hexagonal KNbSe2 (P63/mmc) was studied in HSE06, where its calculated direct band gap equals 1.37 eV and its calculated energy gap including spin-orbit interaction equals 1.19 eV.
CuMo3O10·H2O (Pnma) was studied in HSE06, where its calculated direct band gap equals 3.56 eV.
CsNp(SO4)2 (P21/c) was studied in r2SCAN, where its calculated direct band gap equals 2.08 eV and its calculated energy gap including spin-orbit interaction equals 1.90 eV.
Within HSE06, orthorhombic CuMgS4Sn (Imma) is found to have a calculated direct band gap of 0.18 eV.
Within HSE06, trigonal At2Gd2Si (P-3m1) is found to have a calculated direct band gap of 0.40 eV.
Within HSE06, rhombohedral Ba2MnMoO6 (R-3m) is found to have a calculated direct band gap of 1.90 eV.
hexagonal O3OsRb2 (P63/m) was studied in HSE06, where its calculated direct band gap equals 3.23 eV.
Within HSE06, MnSb2O6 (P-31m) is found to have a calculated direct band gap of 2.99 eV and a calculated energy gap including spin-orbit interaction of 2.99 eV. Experimentally, MnSb2O6 (P321) has a band gap of 1.78 eV (nanostructure, photoacoustic spectroscopy).
Within GW (G₀W₀@r2SCAN), trigonal AlF6InMn (P312) is found to have a calculated direct band gap of 6.96 eV, a calculated energy gap including spin-orbit interaction of 6.70 eV, an absolute energy difference between the majority- and minority-spin VBMs of 0.39 eV, a magnitude of the conduction-band-edge exchange splitting of 0.14 eV, a spectral weight of the quasiparticle peak at the VBM of 0.78 and a quasiparticle weight at the conduction band minimum of 0.85.
orthorhombic F3NbO (P212121) was studied in HSE06, where its calculated direct band gap equals 5.43 eV and its calculated energy gap including spin-orbit interaction equals 5.38 eV.
Within HSE06, monoclinic AlLaS3 (P21/c) is found to have a calculated direct band gap of 2.66 eV and a calculated energy gap including spin-orbit interaction of 2.56 eV.
Within HSE06, triclinic C19H13N (P-1) is found to have a calculated direct band gap of 3.39 eV and a calculated energy gap including spin-orbit interaction of 3.28 eV.
Within HSE06, V2O3F (Cmcm) is found to have a calculated direct band gap of 2.70 eV.
Mg(NO3)2 (Pa-3) was studied in GW (G₀W₀@r2SCAN), where its calculated direct band gap equals 8.35 eV, its spectral weight of the quasiparticle peak at the VBM equals 0.79 and its quasiparticle weight at the conduction band minimum equals 0.82.
Within HSE06, CePaV2O8 (C2) is found to have a calculated direct band gap of 1.52 eV and a calculated energy gap including spin-orbit interaction of 1.42 eV.
Within HSE06, monoclinic O4SiSr2 (P21/m) is found to have a calculated direct band gap of 6.25 eV and a calculated energy gap including spin-orbit interaction of 5.92 eV.
Within r2SCAN, Sc5Tc2O12 (C2/m) is found to have a calculated direct band gap of 0.45 eV.
Within HSE06, tetragonal Cs4GeSe4 (P42/nmc) is found to have a calculated direct band gap of 2.95 eV and a calculated energy gap including spin-orbit interaction of 2.88 eV.
monoclinic BiF5Sr (C2/c) was studied in HSE06, where its calculated direct band gap equals 6.01 eV, its calculated energy gap including spin-orbit interaction equals 5.15 eV and its calculated minimum vertical band gap in the presence of SOC equals 5.15 eV.
monoclinic CaClF2H (P21/m) was studied in HSE06, where its calculated direct band gap equals 7.25 eV and its calculated energy gap including spin-orbit interaction equals 7.21 eV.
Within HSE06, triclinic O8TiV3 (P1) is found to have a calculated direct band gap of 2.35 eV.
Within r2SCAN+U, triclinic F6GeK2V (P-1) is found to have a calculated direct band gap of 2.63 eV.
Within r2SCAN, trigonal BiNbO6Sr (P-31c) is found to have a calculated direct band gap of 2.19 eV and a calculated energy gap including spin-orbit interaction of 2.10 eV.
Within HSE06, Sr2ZnReO6 (P21/c) is found to have a calculated direct band gap of 1.19 eV.
Within HSE06, Rb4MoF10 (Cm) is found to have a calculated direct band gap of 2.57 eV and a calculated energy gap including spin-orbit interaction of 2.56 eV.
Within HSE06, monoclinic Cu2Se5Sr2Th (C2/m) is found to have a calculated direct band gap of 1.48 eV, a calculated energy gap including spin-orbit interaction of 1.28 eV and a calculated minimum vertical band gap in the presence of SOC of 1.47 eV.
Within HSE06, monoclinic CdNpO6Sr2 (P21/c) is found to have a calculated direct band gap of 3.80 eV.
Within HSE06, cubic perovskite O3PbV is found to have a calculated direct band gap of 2.12 eV.
monoclinic C8H12ClN3O3S (P21) was studied in HSE06, where its calculated direct band gap equals 4.01 eV and its calculated energy gap including spin-orbit interaction equals 3.99 eV.
Within r2SCAN+rVV10, triclinic C18H2BrClF10 (P-1) is found to have a calculated direct band gap of 3.74 eV.
Within HSE06, monoclinic Br3Ca2O2 (C2/m) is found to have a calculated direct band gap of 3.25 eV.
Within HSE06, rhombohedral K2Np3PbS8 (R3m) is found to have a calculated direct band gap of 2.27 eV.